Simulation summary

rev-vdW-DF2 run on hexagonal dicobalt germanide, external pressure of 10 GPa finished: volume per atom = 11 Å³/atom
PBE run on Sm9Co5Si8 (Immm, orthorhombic) finished: volume per atom = 20 Å³/atom
SevenNet-0+D3(BJ) (machine-learned potential) run on K2CaH2I2 (P4/mmm) finished: volume per atom = 31 Å³/atom
r2SCAN run on RuCuAl4 (P4/nmm, tetragonal), -2% (001) biaxial strain finished: volume per atom = 16 Å³/atom
SevenNet-0 (machine-learned potential) run on Hf3AlC (Pm-3m) finished: volume per atom = 18 Å³/atom
MACE-MPA-0 (machine-learned potential) run on α-germanium telluride, -2.4% (0001) biaxial strain finished: volume per atom = 28 Å³/atom [measured: unstrained GeTe (Fm-3m): volume = 27.16 Å³/atom (diffraction)]
PBE+D3(BJ) run on ordered NbW0.5Mo0.5Se4 (Pmm2, orthorhombic) finished: volume per atom = 20 Å³/atom
PBE run on ordered In0.5Ga0.25Al0.25N (Cm, monoclinic), uniaxially strained by +1.5% along [100] finished: volume per atom = 14 Å³/atom
r2SCAN run on ordered Nb0.75Ta0.25O2 (C222, orthorhombic), -1% (100) biaxial strain finished: volume per atom = 12 Å³/atom
PET-OMat-S (machine-learned potential) run on InBSb2 (P3m1, trigonal) finished: volume per atom = 26 Å³/atom
PBE run on ordered SnGe0.5Si1.5N4 (Pm, monoclinic), uniaxially strained by -3.6% along [001] finished: volume per atom = 13 Å³/atom
SevenNet-l3i5 (machine-learned potential) run on La2TiInO6 (R-3) finished: volume per atom = 13 Å³/atom
PBEsol run on VWSe5 (Pmn2_1, orthorhombic), external pressure of 2.5 GPa finished: volume per atom = 27 Å³/atom
PBE+D3(BJ) run on InGa2NAs2 (P3m1, trigonal) finished: volume per atom = 21 Å³/atom
PET-OMAD-S (machine-learned potential) run on ordered In0.75Al0.25N (Pm, monoclinic), uniaxially strained by +1% along [100] finished: volume per atom = 14 Å³/atom
PBE run on ordered Mg0.5Cd0.5S0.5Se0.5 (P3m1, trigonal), +1.2% (10-10) biaxial strain finished: volume per atom = 27 Å³/atom